Computed values

r2SCAN gives the monoclinic Ta2NbW5Os(1 0 0) surface (C2/m, No. 12) a work function of 3.7 eV.

HSE06+D3 gives monoclinic SbAsTe3 (C2/m, No. 12) an energy of formation of 0.0 eV/atom.

HSE06 gives monoclinic Ce2Mo3O12 (C2/c, No. 15) a theoretical band gap of 2.9 eV.

r2SCAN gives the orthorhombic ScFeSi(2 0 1) surface (Pnma, No. 62) a work function of 3.9 eV.

BEEF-vdW against the same mixture gives tetragonal SrNi4Sb2 (I4/mcm, No. 140) (compare: mixture) an energy in BEEF-vdW above the mixture of its competing phases of 1 meV per atom.

r2SCAN gives Nb3VO10 (C2/c) a theoretical band gap of 2.6 eV.

r2SCAN gives rhombohedral Ni2Pd4Zn5Sb2 (R-3m, No. 166) a bulk modulus of 57 GPa.

r2SCAN+rVV10 gives monoclinic Rb2LaSb4O12F (C2/m, No. 12) a net moment of 0.0 μB/atom.

HSE06 predicts that Li2VF6 (R-3) has a theoretical band gap of 3.3 eV.

r2SCAN gives cubic Ag3SiO4 (P-43n, No. 218) a density of 6.59 g/cm³, an energy above competing phases of 35 meV/atom, a cohesive energy of 4.28 eV/atom and a states at Fermi level of 0.44 per eV per atom.

r2SCAN gives Nb3Sb (Pm-3n) an energy of formation of -0.4 eV/atom.

HSE06+D3 gives triclinic Hg3(BF4)2F4 (P-1, No. 2) a theoretical band gap of 3.7 eV.

r2SCAN predicts that Zr3Si2 (P4/mbm) has a shear modulus of 94 GPa and a Young's modulus of 231 GPa.

r2SCAN+rVV10 predicts that RbMnAs (P4/nmm) has a largest atomic moment of 4.10 μB, a magnetisation of 0.00 T and a lead of parallel spins over the best other order of -350 meV per magnetic atom. Experiment gives it an ordered moment of 4.05 μB (powder, for Mn, 10.6 K, neutron diffraction).

HSE06 gives tetragonal Pb15NiS32 (I4, No. 79) a density of 6.09 g/cm³ and an energy above competing phases of 80 meV/atom.

r2SCAN+rVV10 gives tetragonal Zn3SnAs2Te2 (P-4m2, No. 115) a bulk modulus of 59 GPa.

r2SCAN gives orthorhombic Cr2B (dichromium boride) (Fddd, No. 70) an energy of formation of -0.2 eV/atom.

LDA predicts that the (0 4 1) surface plane of orthorhombic ScGe2 (scandium digermanide) (Cmcm, No. 63) has a work function of 4.7 eV.

r2SCAN+U gives cubic Nd3Fe5O12 (Ia-3d, No. 230) a bulk modulus of 160 GPa.

r2SCAN predicts that the orthorhombic CaCdHf2O6(1 0 0) surface (Pmc21, No. 26) has a surface energy of 1.3 J/m2.

r2SCAN+rVV10 predicts that monoclinic Ag4CdHf2OF12 (C2/m, No. 12) has a volume of 14 Å³/atom.

HSE06 gives TlF3·H2O (Cm) a theoretical band gap of 4.0 eV.

r2SCAN predicts that the orthorhombic AgBi5Nb4O18(0 1 0) surface (Pmc21, No. 26) has a surface energy of 0.9 J/m2.

r2SCAN+U gives Cu2Be3O5 (I-4m2) a shear modulus of 61 GPa and a Young's modulus of 166 GPa.

r2SCAN+rVV10 gives monoclinic Sn3S4 (P21, No. 4) a volume of 28 Å³/atom.

r2SCAN predicts that the cubic HfZrC(1 1 1) surface (F-43m, No. 216) has a surface energy of 2.4 J/m2.

r2SCAN+rVV10 gives cubic Y3MgN (Pm-3m, No. 221) a bulk modulus of 76 GPa.

r2SCAN gives rhombohedral TiNb2B6 (R-3m, No. 166) a density of 6.12 g/cm³, an energy above competing phases of -3 meV/atom, a cohesive energy of 6.97 eV/atom and a states at Fermi level of 0.24 per eV per atom.

r2SCAN predicts that triclinic K3Ba(CN2)(OCN)3 (P1, No. 1) has a net moment of 0.0 μB/atom.

r2SCAN gives tetragonal HfPd5Sb2 (I4/mmm, No. 139) a density of 9.82 g/cm³, an energy above competing phases of 61 meV/atom, a cohesive energy of 4.59 eV/atom and a states at Fermi level of 0.30 per eV per atom.

r2SCAN gives cubic BaInO3 (Pm-3m, No. 221) an energy of formation of -2.0 eV/atom.

r2SCAN predicts that CaCu5-type ThFe5 has a density of 9.27 g/cm³, an energy above competing phases of 17 meV/atom, a cohesive energy of 4.86 eV/atom and a states at Fermi level of 0.70 per eV per atom.